First-principles data

| Formula | Symmetry | Case | observed | Functional | Remark | Calculated lowest direct band-gap energy E_dir [eV] |
|---|---|---|---|---|---|---|
| Ag3VO4 | P-1 | +2% biaxial strain in the (001) plane | - | PBEsol | doubtful: it relaxed to a cell whose proportions differ from the given one's by over 8% | 1.149 |
| HfWO₅ | I4mm | - | - | HSEsol | - | 2.886 |
| MoW₃S₈ | R3m | - | Mo0.25W0.75S2 (alloy, P63/mmc): band gap = 2.27 eV (1 layer, 300 K, scanning tunnelling spectroscopy) | HSE06 | - | 2.178 |
| SnCdO₂ | P4mm | using the SnMgO₂ cell parameters | - | PBE+D3(BJ) | - | 0.937 |
| GeZn₅O₆ | P3m1 | - | - | HSE06@PBE | - | 2.439 |
| AlB₃N₂As₂ | Cm | - | - | GFN1-xTB (tight binding) | - | 0.525 |
| Cd₃ZnTe₂Se₂ | Pm | - | - | HSE06@PBE | - | 1.168 |
| Rb₂KInF₆ | Fm3̄m | (001) plane strained biaxially by +2.4% | - | PBEsol | - | 5.367 |